Computed values

compound; symmetry; case; observed; method; remark; electron effective mass m* [m0]
cubic copper vanadium selenide (Cu3VSe4); P-43m; at the lattice parameters of Cu3NbSe4; -; PBEsol; -; 1.50
hexagonal RbO; P63/mmc; -; -; GLLB-SC; -; 1.36
zinc-blende ZnSe; F-43m; -; electron mass = 0.13 m_e; PBEsol; -; 0.09
Ca4S3O; Pm-3m; -; -; PBEsol; -; 0.41
tetragonal ordered Mg0.5Zn0.5Te; P-4m2; +1% biaxial (001) strain at constant perpendicular cell length; -; MS2; -; 0.16
cubic cesium auride (CsAu); Pm-3m; -2.4% uniaxial deformation along [001]; -; r2SCAN; doubtful; 0.24
fluorite cadmium fluoride; Fm-3m; at a pressure of 5 GPa; CdF2 (Fm-3m) at ambient pressure: electron mass = 0.4 m_e; PBE+SOC; -; 0.39
cubic boron nitride (BN); F-43m; ε = +2.4% along [110], all other strain components zero; -; TPSS; -; 0.38
monoclinic Al3BN4; Cm; -; -; PBE; -; 0.43
normal spinel magnesium aluminate; -; -1% uniaxial deformation along [001]; -; PBEsol; -; 0.37
half-Heusler LuPdSb; F-43m; -; -; LAK; -; 0.49
beta-sodium azide; -; +2% uniaxial deformation along [11-20]; -; PBEsol; doubtful: the cells may differ in a second way, such as a distortion that only some of them made, so their differences needn't come from the stated change; 1.05
cubic lithium iodide (LiI); Fm-3m; ε_biax = +0.75% in the (001) plane; -; PBE; doubtful: the result may owe much to the strain of another method's geometry; 0.57
orthorhombic Al3P2N; Imm2; -; -; PBEsol; doubtful: the gap is so narrow that the bands may be inverted; 0.34
cubic Ba4SeO3; Pm-3m; -; -; PBEsol; -; 0.45
trigonal ordered Ga0.5Al0.5N; P3m1; -; -; LDA; -; 0.24